Computed values

With DFT (PBEsol), we obtain for a neutral vacancy on the silicon sublattice (V(Si)) in Si₃As₄ (P4̄3m) (28-atom cell) a computed widest gap near the Fermi level of 0.358 eV and a computed gap between filled and empty levels of 0.358 eV.

With r2SCAN meta-GGA, we obtain for a neutral vacancy on the scandium sublattice (V(Sc)) (site 2 of 4) in Sc₇AlN₈ (Pmmm) (32-atom cell) (remark: doubtful: the moment doesn't fit the electron count, so bands are partly filled on this k-mesh) a computed widest gap near the Fermi level of 0.346 eV and a computed gap between filled and empty levels of 0.000 eV.

Calculations on niobium substituting for iridium (Nb(Ir)) in CoSb2-type iridium pernitride (12.5% Nb) with HSE06 hybrid DFT yield a computed widest gap near the Fermi level of 0.873 eV and a computed gap between filled and empty levels of 0.873 eV.

With r2SCAN0, we obtain for iodine substituting for sulfur (I(S)) (site 2 of 2) in K₂CdSnS₄ (C2) (25% I) (remark: doubtful) a computed widest gap near the Fermi level of 1.560 eV. Measurements on undoped K2CdSnS4 (monoclinic) find a band gap of 2.2 eV.

Calculations on nitrogen substituting for oxygen (N(O)) in SrLa₂RuO₆ (R3̄) (1 in 24) with N12-SX (remark: doubtful: the run may have ended in a false, metastable or unconverged electronic or spin state) yield a computed widest gap near the Fermi level of 1.551 eV, a computed gap between filled and empty levels of 1.551 eV, a net spin moment of the cell of 7 μB and a largest spin moment on one atom of 1.587 μB.

With DD-RSH-CAM, we obtain for fluorine substituting for chlorine (F(Cl)) in NbCl₂BrI (Immm) (1 in 12) a computed widest gap near the Fermi level of 2.612 eV and a computed gap between filled and empty levels of 2.612 eV.

With HSE06 hybrid DFT, we obtain for gold substituting for zinc (Au(Zn)) (site 2 of 2) in α-zinc orthovanadate (1 in 6) a computed widest gap near the Fermi level of 1.812 eV, a computed gap between filled and empty levels of 1.812 eV, a net spin moment of the cell of 1 μB and a largest spin moment on one atom of 0.554 μB. Experimentally, undoped Zn3V2O8 (Cmce) has a band gap of 2.96 eV (powder, UV-vis absorption edge with integrating sphere).

With PBE0, we obtain for Se₂S (P2₁) a computed widest gap near the Fermi level of 2.911 eV and a computed gap between filled and empty levels of 2.911 eV.

With DD-r2SCANH, we obtain for nickel substituting for chromium (Ni(Cr)) in Ca₂CrTaO₆ (C2/m) (1 in 4) (remark: not the ground state) a computed widest gap near the Fermi level of 3.020 eV, a computed gap between filled and empty levels of 0.214 eV, a net spin moment of the cell of 10 μB and a largest spin moment on one atom of 2.529 μB.

Calculations on Hf substituting for V in Ba3V2O8 (R-3m) (1 in 4) with DFT (PBEsol) yield a computed widest gap near the Fermi level of 3.292 eV and a computed gap between filled and empty levels of 0.148 eV. When undoped Ba3V2O8 (R-3m) is measured, the optical gap is 3.57 eV (powder, diffuse reflectance edge).

Calculations on yttrium fluoroselenide (P4/nmm) with HSE06 hybrid DFT yield a computed widest gap near the Fermi level of 1.869 eV and a computed gap between filled and empty levels of 1.869 eV.

With rev-vdW-DF2, we obtain for iodine substituting for tellurium (I(Te)) (site 2 of 2) in TeS (P2₁2₁2₁) (1 in 16) a computed widest gap near the Fermi level of 0.401 eV and a computed gap between filled and empty levels of 0.000 eV.

With HSE06 hybrid DFT, we obtain for Cd₂Zn₃S₃Se₂ (R3m) a computed widest gap near the Fermi level of 1.748 eV and a computed gap between filled and empty levels of 1.748 eV.

With DSH, we obtain for Mg2CdZnS4 (P3m1) a computed widest gap near the Fermi level of 3.611 eV and a computed gap between filled and empty levels of 3.611 eV.

Calculations on a neutral Fe vacancy (site 2 of 2) in ZnFePO5 (P-1) (32-atom cell) with r2SCAN meta-GGA yield a computed widest gap near the Fermi level of 0.942 eV and a computed gap between filled and empty levels of 0.942 eV.

Calculations on Zn substituting for In (site 1 of 2) in In3AlAs4 (P-4m2) (1 in 12) with r2SCAN+rVV10 yield a computed widest gap near the Fermi level of 0.710 eV and a computed gap between filled and empty levels of 0.000 eV.